First-principles data

wolframite-type scandium orthoniobate; HSE06; calculated band gap: 5.1 eV; vs experiment: band gap = 4.8 eV (monoclinic wolframite-type, powder, UV-vis diffuse reflectance)
TiNiAl in P63/mmc; r2SCAN (remark: without LO-TO splitting); ω_max(Γ): 365 cm⁻¹
MgMnNi4Au2N2 in I4/mmm; r2SCAN (remark: not the ground state); calculated band gap: 0.0 eV
yttrium nickel boride (YNiB2) in Amm2, orthorhombic, +2.25% [100] uniaxial strain, lateral dimensions fixed; HSE06; near-Fermi-level density of states (DOS, window half-width ≈ 0.2 eV): 0.333 states/eV per atom; average vF: 4.106 10⁵ m/s; strain energy Es: 4.248 meV/atom; axial stress under uniaxial loading (tensile positive): 4.322 GPa
Cu4Zn2Ge2Se5S3 in P1; PET-OMat-S (machine-learned potential); V/N: 21 Å3/atom
ZrNbCr4 intermetallic in F-43m, cubic; MACE-MPA-0 (machine-learned potential); V/N: 15 Å3/atom
ordered Ga0.25Al0.75P0.75Sb0.25 in Cm, monoclinic, -3% [010] uniaxial strain, lateral dimensions fixed; HSE06; calculated minimum vertical band gap: 0.866 eV; strain energy Es: 9.492 meV/atom; axial stress under uniaxial loading (tensile positive): -4.613 GPa
AgAlTe2 (silver aluminium telluride) in Pmn21, orthorhombic, -1.6% (100) biaxial strain; r2SCAN; unit-cell parameter a: 4.500 Å; unit-cell edge length b: 8.777 Å; c-axis lattice parameter: 6.188 Å; volumetric mass density: 5.300 g/cm3; mean nearest-neighbour distance: 2.599 Å; min. Al–1NN distance: 2.508 Å
GdTaO4 (gadolinium orthotantalate) in P2/c, monoclinic, +1% (001) biaxial strain; HSE06; calculated band gap: 5.7 eV
Na2SrI4 in C2/m; PBEsol; V/N: 39 Å3/atom
indium aluminum nitride (InAl2N3) in I-4m2, tetragonal, uniaxially strained by -1.5% along [110]; DD-r²SCANH; calculated minimum vertical band gap: 3.415 eV
ordered In0.25Al0.75P in P3m1, trigonal; GFN1-xTB (tight binding); V/N: 23 Å3/atom
WMoRu4Ag2 in Amm2; PET-OMAD-S (machine-learned potential); bulk modulus K: 227 GPa
Al5P3Sb2 in R3m, -4.5% biaxial strain in the (10-10) plane, other dimensions held; HISS+SOC; calculated minimum vertical band gap: 1.237 eV; strain energy Es: 62.43 meV/atom; mean in-plane stress (negative in compression): -10.41 GPa
NiY2SiO6 in R-3, rhombohedral; LDA; maximum local spin moment: 1.546 Bohr magnetons
CrMn2Ni intermetallic in P4/mmm, tetragonal; r2SCAN (remark: doubtful; without LO-TO splitting); ω_max(Γ): 254 cm⁻¹